Calculated properties

ordered Ga0.375Al0.625P in P3m1, no. 156, Si replacing P (Si_P) (next to 2 Al and 2 Ga), 1 in every 16 substituted; DFT-PBEsol; cell length a 7.701 angstrom; c-axis lattice parameter 6.380 angstrom; mean distance between the dopant and its 4 nearest neighbours 2.410 angstrom; volume change per atom 0.622 %
ordered WS1.75Te0.25 in P3m1, no. 156, Bi replacing W (Bi_W) (site 2 of 4), 8.33% Bi-doped; PBE+D3(BJ); cell length a 3.261 angstrom; c-axis lattice parameter 24.45 angstrom; mean distance between the dopant and its 6 nearest neighbours 2.691 angstrom; volume change per atom 3.543 %
trigonal Se, substitutional P impurity (P_Se), biaxial ε∥ = +1.6% on (0001), doping level 1/27; DFT-PBEsol; cell length a 4.123 angstrom; c-axis lattice parameter 5.022 angstrom; mean distance between the dopant and its 2 nearest neighbours 2.361 angstrom; volume change per atom -0.964 %
C2CuN2S2 in P-1, no. 2; PBE+D3(BJ) (remark: not the ground state); cell length a 3.869 angstrom; unit-cell edge length b 5.456 angstrom; c-axis lattice parameter 6.018 angstrom; mass density 2.514 g cm⁻³; mean nearest-neighbour (NN) spacing 1.406 angstrom; average interlayer distance d 5.922 angstrom [lab value: a = 3.916, b = 5.656, c = 6.068 Å (triclinic chain structure, 295 K, synchrotron powder XRD, on the paper's own axes), density = 2.356 g/cm³]
ordered Sn0.5Ge0.5Se in Pmn21, no. 31, Br replacing Se (Br_Se) (next to 3 Ge), 1 in every 16 substituted; rVV10; cell length a 4.091 angstrom; unit-cell edge length b 11.56 angstrom; c-axis lattice parameter 4.563 angstrom; mean distance between the dopant and its 3 nearest neighbours 2.992 angstrom; volume change per atom 0.087 %
LaRhSn in P-62m, no. 189; DFT-PBEsol; cell length a 7.410 angstrom; c-axis lattice parameter 4.211 angstrom; mass density 8.967 g cm⁻³; mean nearest-neighbour (NN) spacing 2.892 angstrom; average distance d_avg from Sn to the 12 nearest atoms 3.149 angstrom [lab value: a = 7.487, c = 4.222 Å (powder X-ray diffraction)]
Ga2AlAs3 in Cm, Sn substituting for Ga, 1 in 10; DFT-PBE; cell length a 7.105 angstrom; unit-cell edge length b 12.31 angstrom; c-axis lattice parameter 4.112 angstrom; mean distance between the dopant and its 4 nearest neighbours 2.677 angstrom; volume change per atom 2.644 %
Mo3Te3Tl in P63/m, no. 176, Cd replacing Tl (Cd_Tl), 1 in every 4 substituted; DFT-PBEsol; cell length a 9.367 angstrom; c-axis lattice parameter 4.570 angstrom; mean distance between the dopant and its 9 nearest neighbours 3.496 angstrom; volume change per atom -0.503 %
PbTa3 in Pm-3n, no. 223, Nb replacing Ta (Nb_Ta), 8.33% Nb-doped; DFT-PBEsol; cell length a 5.309 angstrom; mean distance between the dopant and its 14 nearest neighbours 3.088 angstrom; volume change per atom -0.033 %
GeBi2Sb2Se7 in P3m1; rVV10; cell length a 4.160 angstrom; c-axis lattice parameter 22.59 angstrom
rutile O2Ti in P42/mnm, no. 136, In replacing Ti (In_Ti), 12.5% In doping, +1.2% biaxial strain in the (001) plane; DFT-PBEsol; cell length a 4.649 angstrom; c-axis lattice parameter 2.982 angstrom; mean distance between the dopant and its 6 nearest neighbours 2.130 angstrom; volume change per atom 2.087 %
cubic GeTe in Fm-3m; DFT-PBEsol; cell length a 5.902 angstrom; mass density 6.471 g cm⁻³; mean nearest-neighbour (NN) spacing 2.951 angstrom; closest atom–atom distance 2.951 angstrom [lab value: a = 6 Å (cubic rock-salt), density = 6.16 g/cm³ (cubic, 298 K)]